| formula | symmetry | system | functional | remark | calculated energy band gap [eV] | observed |
|---|---|---|---|---|---|---|
| orthorhombic antimony selenide | Pnma | sheet, layer number N = 1 | HSE06@PBE | - | 1.33 | bulk Sb2Se3 (Pnma): band gap 1.2 eV (300 K) |
| Sb₂SeS₂ | - | sheet | HSE06@PBE | - | 1.62 | - |
| thortveitite-type indium disilicate | - | - | PBEsol+D3(BJ) | - | 2.76 | - |
| monoclinic chromium(II) bromide | C2/m | sheet, layer number N = 1 | LDA | not the ground state | 0.21 | - |
| tetragonal potassium tetrafluoroaluminate | I4̄m2 | (100) surface plane, t_film = 18.3 Å | HSE06@PBE | - | 8.28 | - |
| tetragonal AuNiSn | I4/mmm | (001) surface plane, t_film = 6.3 Å | LDA | - | 0.00 | - |
| tetragonal CsRbClBr | P4/mmm | - | LDA | - | 4.19 | - |
| rhombohedral Al₂NP | R3m | (112̄0) surface plane, t_film = 3.4 Å | HSE06 | - | 3.56 | - |
| orthorhombic Ga₂AlN₃ | Imm2 | (010) surface plane, t_film = 14.3 Å | HSE06@PBE | - | 3.25 | Ga2AlN3 (alloy, P63mc): band gap 4.09 eV (film, photoluminescence peak) |
| AuPt | - | (110) film, approximately 8 Å thick, with Ti on the outermost Au sites | PBEsol | - | 0.00 | - |
| MnP-type nickel monosilicide | - | (001) surface plane, t_film = 8.4 Å | vdW-DF-C09 | - | 0.00 | bulk NiSi (Pnma): band gap 0 eV (a metal, no gap) |
| rhombohedral boron nitride | - | - | LDA (VWN) | - | 3.91 | optical gap 5.95 eV (3-layer polytype, 8 K, micro-photoluminescence) |
| rhombohedral PbSnI₆ | R3 | sheet, 2 monolayers | HSE03 | - | 1.20 | - |
| orthorhombic tantalum pentoxide | Pmmn | (010) surface plane, t_film = 6.6 Å | LDA | - | 1.74 | bulk Ta2O5 (Amm2): band gap 4.0 eV (powder, diffuse reflectance) |
| scheelite-type lead tungstate | - | - | PBE | - | 3.41 | optical gap 4.3 eV (exciton peak from polarized reflectivity) |
| rhombohedral potassium lutetium sulfide | R3̄m | (112̄0) surface plane, t_film = 4.0 Å | PBEsol | - | 2.88 | KLuS2 (R-3m): optical gap 4.03 eV (at room temperature, by photoluminescence excitation, on Eu-doped single-crystalline platelets) |
| BiIn2SbTe6 | Cm | sheet, 1 layer | HSE06 | doubtful: the step to a band edge, which was taken from another method's bands, may not hold here | 0.32 | - |
| monoclinic HfZrS₄ | C2/m | sheet, layer number N = 1 | HSE06@PBE | - | 2.23 | - |
| GeP | C2/m | sheet, 1 layer | PBE+D3(BJ) | doubtful: the result may owe much to the strain of another method's geometry | 1.40 | bulk GeP (C2/m): band gap 0.9 eV |
| Hf₂ZrS₅Te | - | sheet | PBE | doubtful: the gap is so narrow that the bands may be crossed or inverted | 0.13 | - |
| orthorhombic Ca₂AuN | Cmcm | - | rev-vdW-DF2 | - | 0.00 | - |
| orthorhombic HfTiN | Cmmm | (010) surface plane, t_film = 11.2 Å | r²SCAN | - | 0.00 | - |
| orthorhombic GeSi₃ | Cmcm | - | PBE | - | 0.49 | - |
| beta-gallium oxide | C2/m | (100) surface plane, t_film = 11.9 Å | HSE06@PBE | - | 3.97 | bulk Ga2O3 (β, C2/m): optical gap 4.7 eV (single crystal, (100) face, UV transmission) |